Computed values

## Sn₂Ge₂SeTe₃ (Pm, No. 6)
rev-vdW-DF2 results
formation enthalpy: -0.21 eV atom⁻¹

## SnSrTi₂O₆ (tin strontium titanium oxide) (P4mm, No. 99)
DFT (PBE) results
lowest zone-centre optic mode frequency (negative when imaginary): -55.32 1/cm
one-third of the trace of the high-frequency dielectric tensor: 5.841
orientationally averaged refractive index in the long-wavelength limit: 2.417
double refraction (ne − no): -0.212

## GaBAsSb (Pmm2, No. 25)
PBEsol+D3(BJ) results
calculated E_gap: 0.00 eV

## aluminum nitride (AlN) (Fm3̄m, No. 225)
r2SCAN meta-GGA results
remark: without LO-TO splitting
highest-frequency Γ mode without LO–TO splitting: 458 1/cm
measured: AlN (F-43m): highest zone-centre phonon = 646 cm⁻¹ (film, infrared spectroscopic ellipsometry)

## AlGaAsSb (Pmm2, No. 25)
DFT (PBEsol) results
remark: without LO-TO splitting
highest-frequency Γ mode without LO–TO splitting: 342 1/cm

## MgCo₆Si₆ (magnesium cobalt silicide) (P6/mmm, No. 191), on the lattice of MgCo6Ge6
DFT (PBEsol) results
electronic DOS in a window of about ±0.4 eV centered on the Fermi energy: 0.572 states/eV per atom

## Sn₇C (tin carbide) (Cm, No. 8)
DFT (PBEsol) results
formation enthalpy: 0.42 eV atom⁻¹

## silver chromite (AgCrO₂) (C2/m, No. 12), +0.75% biaxial strain in the (010) plane
DFT (PBEsol) results
total magnetic moment per atom: 0.00 μB/atom

## NiCoB₂ (nickel cobalt boride) (Pmn2₁, No. 31)
DFT-LDA results
electronic DOS in a window of about ±0.2 eV centered on the Fermi energy: 0.458 states/eV per atom

## TiVO₄ (titanium vanadium oxide) (Cmmm, No. 65), -3% uniaxial strain along [010]
DFT (PBE) results
electronic DOS in a window of about ±0.2 eV centered on the Fermi energy: 0.597 states/eV per atom
spin polarization around the Fermi energy: 99.96 %
maximum local spin moment: 0.957 μB
energy relative to the unstrained structure: 12.45 meV per atom
uniaxial stress (tension positive): -11.70 GPa

## fcc iridium
DFT (PBEsol) results
calculated density: 22.73 g cm⁻³
mean nearest-neighbour (NN) spacing: 2.708 Å
cell length a: 3.830 Å
avg. NN distance at the Ir site (12 neighbors): 2.708 Å
measured: density = 22.4 g/cm³ (from specific gravity), a = 3.839 Å (fcc, synthetic)

## alpha-quartz GeO2 (P3221)
PET-OMAD-S+D3(BJ) (machine-learned potential) results
remark: without LO-TO splitting
highest-frequency Γ mode without LO–TO splitting: 895 1/cm
measured: highest zone-centre phonon = 960 cm⁻¹ (Raman)

## Sc₂GaN₃ (scandium gallium nitride) (P3̄m1, No. 164), on the lattice of Sc2AlN3
DFT (PBE) results
single-crystal elastic constant C33: 456.6 GPa
single-crystal elastic constant C44: 102.5 GPa
νH: 0.272
longitudinal wave velocity of the polycrystalline aggregate: 8.722 km/s
polycrystalline shear wave velocity: 4.884 km/s
Debye temperature (elastic): 739.4 K

## CaSrTi₂O₆ (calcium strontium titanium oxide) (Pmm2, No. 25), -1.5% biaxial strain in the (001) plane, other dimensions held
r2SCANh results
calculated direct band gap: 3.786 eV

## InGaN2 (P3m1), +0.5% biaxial strain in the (10-10) plane
DFT (PBEsol) results
calculated direct band gap: 0.221 eV
measured: In0.5Ga0.5N (alloy, wurtzite, P63mc): band gap = 1.75 eV (film, 295 K, optical absorption)

## TiSn3S8 (Pm)
PBE+D3(BJ) results
remark: doubtful
electronic DOS in a window of about ±0.4 eV centered on the Fermi energy: 0.124 states/eV per atom

## Cd₂HgS₃ (cadmium mercury sulfide) (I4̄m2, No. 119), +1% biaxial strain in the (001) plane
DFT (PBEsol) results
lowest zone-centre optic mode frequency (negative when imaginary): 34.04 1/cm

## Pt₂Ti₂SiGe (P4̄m2, No. 115), -1.2% uniaxial strain along [100]
r2SCAN meta-GGA results
energy relative to the unstrained structure: 1.549 meV per atom
uniaxial stress (tension positive): -2.373 GPa

## ScGaO3 (C2/m), +1.12% shear strain between [001] and [010]
DFT (PBEsol) results
mean nearest-neighbour (NN) spacing: 1.888 Å
shortest center-to-vertex distance in the Ga coordination polyhedron: 1.837 Å
maximum first-shell bond length around gallium: 1.866 Å

## CrMoO6 (P21/m)
rev-vdW-DF2 results
calculated direct band gap: 1.627 eV

## cupric chloride (CuCl₂) (Pnnm, No. 58), -2% biaxial strain in the (010) plane
rev-vdW-DF2 results
total magnetic moment per atom: 0.29 μB/atom

## Ga2Al3Sb5 (Cm), -1.5% biaxial strain in the (001) plane
DFT (PBE) results
calculated direct band gap: 0.658 eV

## HfNbO₄ (hafnium niobium oxide) (R3̄m, No. 166), -2% biaxial strain in the (0001) plane
DFT (PBE) results
electronic DOS in a window of about ±0.2 eV centered on the Fermi energy: 0.828 states/eV per atom

## tricalcium tungstate (Ca₃WO₆) (P2₁/c, No. 14), +1.6% biaxial strain in the (001) plane
DFT (PBE) results
remark: doubtful
harmonic mean of the directional hole effective masses: 3.744 m_0
energy relative to the unstrained structure: 4.676 meV per atom